Calculated properties

We ran PET-MAD-S 1.6+D3(BJ) (machine-learned potential) on TaNbO5 (space group No. 6) and found that its volume per atom is 13.7 Å^3/atom.

We ran rigid-ion Morse (force field) on orthorhombic SrSnO3 (space group Pnma) (+2% uniaxial strain along [010]) and found that its volume per atom is 13.5 Å^3/atom. In the lab, unstrained SrSnO3 (Pnma) shows a volume of 13.13 Å³/atom (diffraction).

We ran PET-MAD-S 1.6 (machine-learned potential) on 2H-SiC (space group P63mc) (+2.4% uniaxial strain along [1-100]) and found that its volume per atom is 10.5 Å^3/atom. In the lab, unstrained SiC (P63mc) shows a volume of 10.34 Å³/atom (diffraction).

We ran MACE-MPA-0 (machine-learned potential) on In2Ga3P2As3 (space group Cm) and found that its volume per atom is 24.8 Å^3/atom.

When 4H-zinc sulfide (initialized in the P63mc phase) is calculated with PBE, the volume per atom is 20.2 Å^3/atom. When it is measured, the volume is 19.81 Å³/atom (4-layer polytype, diffraction).

We ran LDA on Mg4SnSiO8 (space group No. 216) and found that its volume per atom is 10.2 Å^3/atom.

We ran PBE on delta1-molybdenum mononitride and found that its volume per atom is 10.2 Å^3/atom. Experimentally, MoN (P63mc) has a volume of 10.01 Å³/atom (diffraction).

When chromium(II) fluoride (space group No. 14) ((100) plane strained biaxially by +2.4%) is calculated with r2SCAN+rVV10, the volume per atom is 12.9 Å^3/atom. In experiments on unstrained CrF2 (P21/c), the volume is 12.96 Å³/atom (diffraction).

We ran PBE on CuMnO2 (space group No. 2) (ε_[001] = -1.5%, uniaxial) and found that its volume per atom is 11.8 Å^3/atom. Measurements on unstrained CuMnO2 (C2/m) find a volume of 11.38 Å³/atom (diffraction).

When NaCuI2 (space group No. 123) is calculated with PET-MAD-S 1.6 (machine-learned potential), the volume per atom is 27.5 Å^3/atom.

We ran r²SCAN on diamond cubic Si (space group Fd-3m) and found that its volume per atom is 20.2 Å^3/atom. In the lab, Si (Fd-3m) shows a volume of 20.02 Å³/atom (diffraction).

We ran PBEsol on Fe3Ni2 (space group No. 12) and found that its volume per atom is 10.9 Å^3/atom.

When MgZn3O4 (space group No. 25) (ε_[100] = +1.6%, uniaxial) is calculated with PBE, the volume per atom is 12.3 Å^3/atom.

We ran PBEsol on NaAgSe (space group No. 129) and found that its volume per atom is 22.8 Å^3/atom.

When La2ScAlO6 (space group No. 123) (at p = 1.5 GPa) is calculated with MACE-MPA-0 (machine-learned potential), the volume per atom is 12.2 Å^3/atom.

We ran LDA on Cu3GaN (space group No. 221) and found that its volume per atom is 11.6 Å^3/atom.

We ran PBE+U on K3NiFeO4 (space group No. 63) and found that its volume per atom is 17.0 Å^3/atom.

We ran r²SCAN on Au2BiGaO4 (space group P-3m1) and found that its volume per atom is 14.7 Å^3/atom.

When WTeCrMoS12 (space group No. 75) is calculated with PET-OMAD-S (machine-learned potential), the volume per atom is 25.6 Å^3/atom.

We ran GFN1-xTB (tight binding) on SiGe (space group No. 8) and found that its volume per atom is 24.0 Å^3/atom.

We ran PET-OMat-S+D3(BJ) (machine-learned potential) on perite (PbBiO2Cl) ((100) plane strained biaxially by -3%) and found that its volume per atom is 18.7 Å^3/atom. When unstrained PbBiO2Cl (Cmcm) is measured, the volume is 19.49 Å³/atom (diffraction).

We ran PBE on omega-phase titanium (at p = 3 GPa) and found that its volume per atom is 16.6 Å^3/atom. Experimentally, Ti (P63/mmc) at ambient pressure has a volume of 17.66 Å³/atom (diffraction).

When α-PbO2-type titanium dioxide is calculated with r²SCAN, the volume per atom is 10.2 Å^3/atom. Measurements on TiO2 (P42/mnm) find a volume of 10.41 Å³/atom (diffraction).

When Pt3Al (space group No. 221) ((001) plane strained biaxially by -0.8%) is calculated with MEAM (force field), the volume per atom is 14.4 Å^3/atom.

When PtCoO2 (space group R-3m) (+0.75% biaxial strain in the (11-20) plane) is calculated with PET-OMAD-S (machine-learned potential), the volume per atom is 10.2 Å^3/atom.

When paraelectric lithium niobate (space group No. 167) is calculated with SevenNet-l3i5+D3(BJ) (machine-learned potential), the volume per atom is 10.9 Å^3/atom. Experiment gives LiNbO3 (R-3c) a volume of 10.29 Å³/atom (diffraction).

When TaMoN (space group No. 129) ((110) plane strained biaxially by -0.75%) is calculated with PBE, the volume per atom is 12.2 Å^3/atom. In the lab, unstrained TaMoN (P4/nmm) shows a volume of 12.34 Å³/atom (diffraction).

When WMoS4 (space group No. 187) ((0001) plane strained biaxially by +3%) is calculated with PBE+D3(BJ), the volume per atom is 18.2 Å^3/atom.

We ran LDA on CrMn2GaN (space group No. 131) and found that its volume per atom is 10.2 Å^3/atom.

When YSc2N3 (space group C2/m) (+1% biaxial strain in the (100) plane) is calculated with r²SCAN, the volume per atom is 12.7 Å^3/atom.

We ran PBE on MgCu2 (space group No. 139) (ε_[100] = -3%, uniaxial) and found that its volume per atom is 14.4 Å^3/atom. When unstrained MgCu2 (Fd-3m) is measured, the volume is 14.42 Å³/atom (diffraction).

We ran revPBE on α-tin and found that its volume per atom is 37.6 Å^3/atom. When it is measured, the volume is 34.19 Å³/atom (diffraction).